DFT results

1. monoclinic VSnS2Se2 (Pm), nanosheet, 1-layer slab: DFT (LDA) (remark: doubtful: it includes the strain energy of another functional's geometry) formation energy -0.50 eV per atom
2. rhombohedral ZrNCl (R-3m), nanosheet, 2-layer slab: PBE+D3(BJ) electron band mass 0.57 m_0
3. rhombohedral ZnSiPAs (R3m), neutral As antisite on the Zn site, 28-atom host supercell, chemical potentials taken from the elemental phases: PET-OMat-S (machine-learned potential) defect formation enthalpy ΔHf 1.95 eV
4. rhombohedral ordered Cd0.5Zn0.5O (R3m), (11-20) surface plane, d_slab = 6.9 Å: DFT-r2SCAN CBM depth below vacuum 4.64 eV
5. orthorhombic Ta2Se5 (Pmmn): PBE+D3(BJ) electron band mass 0.52 m_0
6. orthorhombic CaCeZr2O7 (Imma), Sb substitutional on Zr (site 2 of 2), 1 out of 8: DFT-PBE length of lattice vector a 7.477 Å, cell length b 7.580 Å, c-axis length 10.62 Å, avg. dopant–NN distance (6 neighbors) 1.990 Å, lattice volume change on a per-atom basis 0.350 %
7. CaBiS2F, nanosheet: DFT-PBE length of lattice vector a 3.936 Å, mean nearest-neighbour (NN) spacing 2.527 Å, thickness between the outermost atoms 11.27 Å, mean Ca–neighbor distance (4 nearest neighbors) 2.380 Å
8. monoclinic CdAl2Se4 (C2): DFT-HSE06 computed VBM–CBM gap 3.11 eV [lab value: CdAl2Se4 (I-4): optical gap = 2.95 eV (assuming a direct transition, at room temperature, by optical transmittance and reflectance, on a single crystal)]
9. rhombohedral InGaO3 (R32), N substitutional on O (next to 2 Ga), 1 out of 24: DFT-PBEsol length of lattice vector a 5.282 Å, c-axis length 13.89 Å, avg. dopant–NN distance (2 neighbors) 1.977 Å, lattice volume change on a per-atom basis 0.427 %
10. Ba2LiOsO6 (Fm-3m): DFT-PBEsol (remark: doubtful) density of states N(E) averaged over approximately EF ± 0.4 eV 0.370 states/eV per atom
11. tetragonal CoNi2RuSi8 (P4/mmm): GFN1-xTB (tight binding) average volume per atom 14.9 A^3/atom
12. BaSrBi (Imm2), (100) surface, 10.3 Å film: DFT-PBEsol surface energy γ 0.40 J/m2